Calculated properties

SnGaGe₂ [#25]
functional: DFT (LDA)
mean carrier speed at the Fermi energy: 10.80 10⁵ m/s

Cd₆SSe₂Te₃ [#156]
functional: Stillinger-Weber (force field)
elastic constant C44: 23.45 GPa

ordered CdS₀.₅Se₀.₅ [#123], initially P4/mmm
functional: PET-OMat-S (machine-learned potential)
V/N: 22.3 A^3/atom

Hf₃N₄ [#220], (001) plane strained biaxially by +2.4%, remaining dimensions unchanged
functional: DFT-PBEsol
⟨σ∥⟩ (tension positive): 7.198 GPa

CdMnS₂ [#8], -0.8% uniaxial strain parallel to [010]
functional: DFT-PBEsol
V/N: 22.3 A^3/atom

Fe₆CuSn₄ [#166]
functional: RPBE
net magnetic moment μ: 1.15 μ_B/atom

defect chalcopyrite CdIn₂Te₄, -0.8% uniaxial strain parallel to [001]
functional: DFT (LDA)
V/N: 32.8 A^3/atom
measured: unstrained CdIn2Te4 (I-4): volume 34.10 Å³/atom (diffraction)

SbPbS2 [P63/mmc]
functional: DFT-PBE
remark: doubtful
density of electronic states g(E) within roughly 0.2 eV on either side of the Fermi level: 0.277 states/eV per atom